We ran PBEsol on RhCu2Al3 (P4/mmm) and found that its ΔE_f is -0.50 eV per atom.
When Al2GaN6Y3 (P3m1) is calculated with LDA, the ΔE_f is -1.39 eV per atom.
When NbPt3VZn (I4/mmm) is calculated with HSE06, the ΔE_f is -0.74 eV per atom.
When MoNb2P4Ta (Pmm2) is calculated with r2SCAN+D3(BJ)-ATM, the ΔE_f is -1.01 eV per atom.
When C2K2MgO6 (R-3m) is calculated with AM05 (remark: doubtful: it includes the strain energy of another functional's geometry), the ΔE_f is -1.95 eV per atom.
When BBiS4Sr (C2/m) is calculated with PET-OMAD-S (machine-learned potential), the ΔE_f is -0.93 eV per atom.
When Mg6CuAl (Amm2) is calculated with PET-OMAD-S (machine-learned potential), the ΔE_f is 0.04 eV per atom.
When LaO6SbZr (P312) is calculated with r2SCAN+D3(BJ)-ATM, the ΔE_f is -2.95 eV per atom.
We ran TM on Au3NbTe4 (P-43m) and found that its ΔE_f is -0.17 eV per atom.
We ran PBEsol on Co2GeNi2Pb (P4mm) and found that its ΔE_f is 0.16 eV per atom.
When S4SiSn3Te4 (P1) is calculated with LDA, the ΔE_f is -0.22 eV per atom.
When Ag8Ni (I4/mmm) is calculated with AM05, the ΔE_f is 0.08 eV per atom.
We ran vdW-DF2 on SeTe2Zn3 (Immm) and found that its ΔE_f is -0.25 eV per atom.
When GaIn2N4Sc (C2/m) is calculated with r2SCAN+D3(BJ)-ATM, the ΔE_f is -0.55 eV per atom.
Experiment gives HfO4Si (I41/amd) a formation enthalpy of -2050 kJ/mol (powder, 298 K, drop solution calorimetry). When zircon-type HfO4Si is calculated with r²SCAN, the ΔE_f is -3.53 eV per atom.
We ran LAK on NOSbTh2 (P3m1) (remark: doubtful: it includes the strain energy of another functional's geometry) and found that its ΔE_f is -2.34 eV per atom.
When Cu2HfSc (I4/mmm) is calculated with PBEsol, the ΔE_f is -0.16 eV per atom.
When BiInSb2Se2Te4 (Pm) is calculated with SCAN (remark: doubtful: it includes the strain energy of another functional's geometry), the ΔE_f is -0.22 eV per atom.
When LiGaGe-type LiSbZn is calculated with PBEsol, the ΔE_f is -0.37 eV per atom.
When C2Nb3 (P4/mbm) is calculated with PBEsol, the ΔE_f is -0.27 eV per atom.
When Ti4ZnInC2 (P-6m2) is calculated with PBEsol, the ΔE_f is -0.67 eV per atom.
When SrLa2HfO6 (R3) is calculated with HSE06, the ΔE_f is -3.43 eV per atom.
We ran LDA on Cd2GeP4Si (I-4) and found that its ΔE_f is -0.16 eV per atom.
In the lab, Na2O3Sn (phase not stated) shows a formation enthalpy of -276 kcal/mol (298 K). We ran SevenNet-l3i5 (machine-learned potential) on Na2O3Sn (C2/c) and found that its ΔE_f is -1.66 eV per atom.